Simulation summary

We ran r2SCAN on PbTa2Se4 (R3m) and found that its theoretical band gap Eg is 0.00 eV. When thorium monotelluride (Pm-3m) is calculated with r2SCAN+rVV10, the theoretical density is 10.45 g/cc, the formation energy ΔEcp relative to the most competing phases is -88 meV/atom, the E_coh is 5.65 eV atom⁻¹ and the total DOS at the Fermi energy is 0.40 per eV per atom. Measurements on it find a density of 10.63 g/cm³ (CsCl type, X-ray density). We ran r2SCAN on Yb3Rh3Ga8 (Immm) (remark: the magnetic order is undecided) and found that its net magnetization is 0.00 μ_B/atom. We ran PBEsol, fully quasi-harmonic on PrOs₂B₂ (Fddd) and found that its fully quasi-harmonic average linear thermal expansivity at room temperature using the PBEsol functional is 4.1 ppm/K. We ran r2SCAN+rVV10, harmonic on GeIr2Se2S (P21) (element: Ge) and found that its lowest Γ-point optical phonon frequency (r2SCAN, negative if imaginary) is 117 cm-1, its r2SCAN maximum zone-center phonon frequency without the nonanalytic correction is 359 cm-1, its r2SCAN frequency of the softest cell-doubling mode (imaginary shown as negative) is 75 cm-1, its softest unstable phonon frequency calculated with the r2SCAN functional (negative, or 0 if there is none) is 0 cm-1, its highest frequency in the r²SCAN phonon dispersion is 366 cm-1 and its average phonon frequency ⟨ω⟩ calculated with r2SCAN is 215 cm-1. When tungsten aluminum boride (Cmcm) is calculated with r2SCAN, the electron-phonon resistivity at room temperature along the direction of highest conductivity is 11.70 uOhm cm, the maximum-to-minimum directional resistivity ratio is 4.87, the electrical resistivity due to phonon scattering at 77 K, calculated with Ziman's formula and the r2SCAN functional is 2.41 uOhm cm, the temperature coefficient of the phonon-limited resistivity at room temperature in r2SCAN is 0.41 % per K, the Drude mean free time of electrons at room temperature from the r2SCAN functional is 20.2 fs and the unscreened plasma frequency ωp from the r²SCAN functional is 3.50 eV. We ran r2SCAN on PbInBr₃ (Cmcm) and found that its V/N is 34.9 A^3/atom. When Ca3In2N4 (C2/c) is calculated with r2SCAN, the theoretical density is 4.78 g/cc and the E_coh is 3.98 eV atom⁻¹. We ran r2SCAN on rutile ruthenium(IV) oxide and found that its V/N is 10.5 A^3/atom. Experimentally, it has a volume of 10.45 Å³/atom (diffraction). We ran r2SCAN+rVV10 on Ca₃MgSi₂ (Pmc2₁) and found that its me* is 0.67 m_e. When Na2TiSe3 (C2/m) is calculated with r2SCAN+rVV10, the V/N is 22.1 A^3/atom. We ran r2SCAN+rVV10 on NaSb (P4/mmm) and found that its V/N is 25.2 A^3/atom. Measurements on NaSb (P21/c) find a volume of 29.80 Å³/atom (diffraction). When Cs₂TiMo₃O₁₂ (R3) is calculated with BEEF-vdW, the V/N is 16.2 A^3/atom. We ran HSE06+D3 on ZrICl (P2₁/m) and found that its theoretical band gap Eg is 0.57 eV. We ran PBEsol on PtCuIn3Sn (Pmm2) (wavelength: 900, thickness: 10) and found that its chroma is 2, its solar absorptance of a flat surface is 27 %, its daylight transmittance at a film thickness of 10 nm is 17 %, its width of the photon-energy range with indefinite permittivity is 0.00 eV and its polarization contrast in reflectance at 900 nm is 7 points. We ran r2SCAN on SnIF (Ama2) and found that its net magnetization is 0.00 μ_B/atom. We ran r2SCAN+D4 on BiTeO₃F (P2₁) and found that its formation energy ΔEcp relative to the most competing phases is 30 meV/atom. We ran r2SCAN on K₉Ca₃Rh₄Si₄ (P4/nmm) and found that its Ep,mid/Ep,max of the three principal plasma energies is 1, its average interband ε2 from 800 to 2500 nm is 9.1, its average C_abs/V of a small sphere in water (λ = 700–1350 nm) is 21.1 μm² per μm³ and its average C_abs/V of a small sphere in water (λ = 400–700 nm) is 57.7 μm² per μm³. When HZO (P2₁/c) is calculated with r2SCAN, of the electrons alone, at long wavelengths, the refractive index is 2.216 and the optical birefringence is 0.059. When aluminum tantalate (C2/m) is calculated with r2SCAN, the high-frequency dielectric constant is 3.65, the lowest optical phonon frequency at Γ is 97 cm-1 and the ω_max(Γ) with LO–TO splitting is 1054 cm-1. When Mg2ZnP2 (P3m1) is calculated with HSE06, the net magnetization is 0.00 μ_B/atom. We ran HSE06 on potassium nitrate (C2/c) and found that its theoretical minimum direct band gap is 5.19 eV. When Th₆Pd₅Au₃ (R3) is calculated with PBE, from the Fermi surface, the average unscreened plasma frequency is 1.90 eV. We ran r2SCAN+rVV10 on LuYC₂Br₂ (Cm) and found that its V/N is 20.7 A^3/atom. We ran r2SCAN+rVV10 on Cs3Cu2Zn2Te7 (C2/m) and found that its net magnetization is 0.00 μ_B/atom. We ran r2SCAN on H₅O₂F (P2₁) and found that its theoretical density is 1.36 g/cc, its formation energy ΔEcp relative to the most competing phases is 18 meV/atom and its E_coh is 3.49 eV atom⁻¹. When 2H beta-copper(I) thiocyanate is calculated with r2SCAN+rVV10, the theoretical density is 3.04 g/cc, the formation energy ΔEcp relative to the most competing phases is 302 meV/atom and the E_coh is 4.78 eV atom⁻¹. When CuSCN (orthorhombic, Pbca) is measured, the density is 2.98 g/cm³. When InZrCl₄F (C2/m) (gap: G0W0, wavelength: 230, thickness: 500) is calculated with r2SCAN with independent particles and G0W0's gap, where absorption reaches 1 per μm (remark: by direct transitions alone, 0.46 eV above the indirect gap), the threshold energy hν for an absorption coefficient of 1 per micron is 5.10 eV. When LuGe₂Si (Cmcm) is calculated with r2SCAN+rVV10, the theoretical density is 7.69 g/cc, the E_coh is 4.79 eV atom⁻¹ and the total DOS at the Fermi energy is 0.279 per eV per atom. We ran r2SCAN on SrHgTl₂ (P4/mmm) and found that its solar absorptance of a flat surface is 16 %, its plasmonic figure of merit −ε′/ε″ at 532 nm is 3.24, its reflectance at 532 nm is 86 %, its daylight transmittance at a film thickness of 10 nm is 42 % and its polarization contrast in reflectance at 532 nm is 3 points. We ran r2SCAN on Cs₃AuGe₄ (Pmmn) (temperature: 300) and found that its fractional four-phonon contribution to the inverse lifetime of heat-carrying phonons at room temperature from Boltzmann transport theory at the r2SCAN level is 17 % and its phonon MFP at 50% of cumulative κL at room temperature from the Boltzmann transport equation with r2SCAN is 12.3 nm. We ran r2SCAN on SrNi₄Sn₂ (I4/mcm) and found that its theoretical density is 7.84 g/cc, its formation energy ΔEcp relative to the most competing phases is 17 meV/atom, its E_coh is 4.13 eV atom⁻¹ and its total DOS at the Fermi energy is 0.66 per eV per atom.